Simulation summary

vdW-DF-cx predicts that zirconium orthogermanate [P2_1/c] has a mean electron effective mass of 0.58 electron masses.
PET-OMat-S (machine-learned potential) predicts that cubic strontium nickel tungstate [Fm-3m] has a volume of 12.8 Å³ per atom. In experiments on Sr2NiWO6 (I4/m), the volume is 12.22 Å³/atom (diffraction).
HSE06 gives Sb_Se in 2H-zinc monoselenide (+0.75% (0001) epitaxial strain, dopant fraction 1/18) (remark: doubtful) a calculated widest gap near the Fermi level of 1.463 eV, a net spin moment of the cell of 1 μB and a largest spin moment on one atom of 0.247 μB. When undoped ZnSe (wurtzite, P63mc) is measured, the band gap is 2.8 eV (0 K, direct).
PBE gives the (100) surface of PdSeS [Pca21] (8.7 Å film) (remark: doubtful: it includes the strain energy of another functional's geometry) a surface energy of 0.48 J/m².
LDA gives As1 Nb2 O8 P1 [Pc] (remark: doubtful) a hole mass (harmonic mean over directions) of 2.693 m_e.
HSEsol predicts that a sheet of Sb2 Sn1 Te4 [R-3m] (1-layer slab) has an ionization potential of 5.12 eV.
PET-OMAD-S+D3(BJ) (machine-learned potential) predicts that epsilon-cobalt monosilicide (001) (film thickness 8.8 Å) has a surface energy of 3.10 J/m².
PET-OMAD-S+D3(BJ) (machine-learned potential) predicts that Cu2ZnSnSeS3 [P1] has a volume of 19.5 Å³ per atom.
rev-vdW-DF2 gives Cl_Se in ordered GaTe0.5Se0.5 [R3m] (biaxially strained by -1.2% in the ordered crystal's own (0001) plane, 1 out of 7) a lattice constant a of 3.913 Å, a lattice constant c of 24.75 Å, a mean distance from the doped site to its 3 nearest neighbours of 2.619 Å and a change in volume per atom of -0.236 %.
PBEsol predicts that Al1 In1 O3 [R3m] has a bulk modulus of 197 GPa.
rVV10 gives S_Nb (q = 0) in Mo1 Nb1 S4 [P-6m2] (biaxial ε∥ = +3% on (0001), 24 atoms/cell) a mean outward shift of the defect site's first shell of neighbours of 0.062 Å and a largest shift of a host atom of 0.143 Å.
r²SCAN predicts that the (101) surface of CaCo2As2 [I4/mmm] (11.2 Å film) has a net magnetic moment of 0.33 μB per atom.
r²SCAN gives Ag1 Cl1 Cs2 F5 In1 [I4mm] a calculated band gap of 2.50 eV.
r²SCAN predicts that ordered Cd0.5Zn0.5O [R3m] has a lattice constant a of 3.374 Å and a lattice constant c of 17.08 Å.
LDA gives V_Rh (q = 0) in O4 Pt1 Rh1 [Cmmm] (simulation box of 24 atoms) a density of states within about 0.4 eV of the Fermi level of 0.666 states/eV per atom.
PBEsol predicts that 2H-aluminium nitride (10-10) (film thickness 8.1 Å) has a surface energy of 2.29 J/m².
PBE predicts that HfTiSi4 [F222] has a volume of 15.2 Å³ per atom.
HSE06@PBE predicts that Al3 As3 In2 P2 [R3m] has a calculated widest gap near the Fermi level of 1.663 eV and a calculated gap between filled and empty levels of 1.663 eV.
PBEsol predicts that Ge3 Mo2 Si5 W2 [Pm] has a density of states within about 0.4 eV of the Fermi level of 0.171 states/eV per atom.
PBE gives B substituting for C in Ti2NbCN2 [P3m1] (1 in 4) a lattice constant a of 3.074 Å, a lattice constant c of 7.529 Å, a mean distance from the doped site to its 6 nearest neighbours of 2.195 Å and a change in volume per atom of 0.837 %.
PBEsol gives Fe1 Ni1 Pd1 (010) [Imm2] (film thickness 5.3 Å) a density of states within about 0.2 eV of the Fermi level of 1.229 states/eV per atom, a spin polarisation near the Fermi level of -67.91 % and a largest spin moment on one atom of 3.050 μB.
PBEsol predicts that magnesium tin nitride (11-20) [P3m1] (film thickness 3.4 Å) has a surface energy of 1.26 J/m².
PBE+D3 predicts that a sheet of indium sesquitelluride [R-3m] (1-layer slab) has a work function of 5.32 eV.
r²SCAN predicts that Ti4FeCo3 [Im-3m] (remark: doubtful: it includes the strain energy of another functional's geometry) has a formation energy of -0.39 eV per atom.